Computed values

Ba2GaSe4 [P2_1/c, monoclinic] by revPBE → V/N 33 A^3/atom
NiCr2O4 [Fd-3m] by r2SCAN+rVV10 → V/N 10 A^3/atom; vs experiment: volume = 10.24 Å³/atom (302 K, diffraction)
CoSb2O6 [P42/mnm] by PBE0 → V/N 11 A^3/atom; vs experiment: volume = 11.14 Å³/atom (diffraction)
Ba2CuTeO6 [C2/m, monoclinic] by DFT-PBEsol → V/N 14 A^3/atom; vs experiment: Ba2CuTeO6 (I4/m): volume = 13.50 Å³/atom (diffraction)
L21 Ru2MnGe by r2SCAN0 → V/N 13 A^3/atom
K3Cr2P3S12 [P2_1/c, monoclinic] by vdW-DF-cx (remark: it relaxed far from the starting structure) → V/N 26 A^3/atom; vs experiment: volume = 26.15 Å³/atom (diffraction)
rhombohedral NiS by rev-vdW-DF2 → V/N 14 A^3/atom; vs experiment: volume = 13.96 Å³/atom (diffraction)
CrSi [P2_13, cubic] by RPBE → V/N 12 A^3/atom; vs experiment: volume = 12.33 Å³/atom (diffraction)